Simulation summary

compound & space group & experimental value & theory & remark & magnetic moment per atom [μB/atom] \\
\hline
scheelite-type VLuO4 & - & - & HSE06 hybrid DFT & - & 0.00 \\
La4Ra3O9 & #9 & - & r2SCAN meta-GGA & - & 0.00 \\
Ba12La8Ti7SnNb8O60 & P3m1 & - & r2SCAN meta-GGA & - & 0.00 \\
AgAlO2 & Pna21 & - & HSE06 hybrid DFT & - & 0.00 \\
Cr4GaS8 & #216 & - & r2SCAN meta-GGA & - & 0.85 \\
Sn3CuGe8Te12 & #8 & - & r²SCAN+rVV10 & - & 0.00 \\
TiSmO3Cl & #12 & - & r2SCAN meta-GGA & 4f moments left out & 0.00 \\
VCa5O6 & #12 & - & r2SCAN meta-GGA & - & 0.00 \\
CuCsO & #139 & - & HSE06 hybrid DFT & - & 0.00 \\
Ti3MgN4 & #65 & - & r2SCAN meta-GGA & - & 0.00 \\
In2Ru & #123 & - & r2SCAN meta-GGA & - & 0.00 \\
TiMnSr3O7 & #63 & - & r²SCAN+U & - & 0.00 \\
CoCrSi & #62 & - & r2SCAN meta-GGA & - & 0.00 \\
Ni3LiNa2O6 & #2 & - & r²SCAN+U & - & 0.00 \\
Sr4SeS3 & #12 & - & r²SCAN+rVV10 & - & 0.00 \\
Zr2Y2O7 pyrochlore & - & - & r2SCAN meta-GGA & - & 0.00 \\
Sn8Ga7Pt8Te & #216 & - & r2SCAN meta-GGA & - & 0.00 \\
Sn3Sb4 & #166 & - & r²SCAN+rVV10 & - & 0.00 \\
VIn3O7 & #63 & - & r2SCAN meta-GGA & - & 0.00 \\
luberoite (Pt5Se4) & - & - & r2SCAN meta-GGA & - & 0.00 \\
NbLaN2 & #129 & - & r2SCAN meta-GGA & - & 0.00 \\
FeGa8(BF3)(BF4)7 & P1 & - & r2SCAN meta-GGA & the magnetic order is undecided & 0.06 \\
Zr2CN4 & #164 & - & r²SCAN+rVV10 & - & 0.00 \\
MgSHI & #186 & - & r²SCAN+rVV10 & - & 0.00 \\
ErNiAs & P63/mmc & - & r2SCAN meta-GGA & 4f moments left out & 0.00 \\
Hg27OS26 & #216 & - & HSEsol & - & 0.00 \\
GaCu16Sr7O24 & #1 & - & r²SCAN+U & the magnetic order is undecided & 0.02 \\
CoSrO3 & #63 & CoSrO3 (cubic perovskite, Pm-3m): saturation moment per atom = 0.5 μB & r2SCAN meta-GGA & the magnetic order is undecided & 0.20 \\
Cu2La2Ge3 & #63 & - & r2SCAN meta-GGA & - & 0.00 \\
WCa3O6 & #146 & - & r²SCAN+rVV10 & - & 0.00 \\
V3RhIn12O28 & #1 & - & r²SCANh & the magnetic order is undecided & 0.05 \\
AlIn15Ag16Se16S16 & #5 & - & HSEsol & - & 0.00 \\